Bi5Se5S2 (C2/m) by DFT (r2SCAN) -> formation energy -0.35 eV per atom
monoclinic YZr5N4 (C2/m) by DFT (PBEsol) -> formation energy -1.53 eV per atom
orthorhombic InAsO3 (Pnma) by HSE06+D3 -> formation energy -1.42 eV per atom
CuCdAlS3 (Cm) by hybrid DFT (HSE06) -> formation energy -0.89 eV per atom
monoclinic Ba2GeAs2 (P21/c) by DFT (r2SCAN) -> formation energy -1.10 eV per atom
monoclinic Cu2CdGeTe3Se (Cm) by HSE06+D3 -> formation energy -0.25 eV per atom
triclinic Y8ScAl7O24 (P-1) by r2SCAN0 -> formation energy -3.72 eV per atom
MgPd2Sb (Fm-3m) by r2SCAN+rVV10 -> formation energy -0.59 eV per atom
EuGe2-type CaSi2 by DFT (r2SCAN) -> formation energy -0.41 eV per atom; vs measured: CaSi2 (C12, R-3m): formation enthalpy = -151 kJ/mol (298 K)
rock salt YAs (Fm-3m) by DFT (r2SCAN) -> formation energy -1.82 eV per atom; vs measured: formation enthalpy = -324 kJ/mol (298 K, thermochemical tables)
CeAgAs2 (P4/nmm) by r2SCAN+rVV10 -> formation energy -0.91 eV per atom
trigonal Al2SeS (P3m1) by rev-vdW-DF2 -> formation energy -0.58 eV per atom